Bi2O2Te (I4/mmm): theory against experiment

Lattice constant c
- calculated, r2SCAN meta-GGA: 12.79 Å
- calculated, DFT (PBEsol): 12.62 Å
- calculated, HSE06 hybrid DFT: 12.75 Å
- calculated, DFT-LDA: 12.52 Å
- calculated, DFT (PBE): 12.89 Å
- expt.: 12.7 Å (tetragonal layered)

Lattice constant a
- calculated, DFT (PBE): 4.021 Å
- calculated, HSE06 hybrid DFT: 3.968 Å
- calculated, DFT (PBEsol): 3.968 Å
- calculated, DFT-LDA: 3.942 Å
- calculated, r2SCAN meta-GGA: 3.992 Å
- expt.: 3.98 Å (tetragonal layered)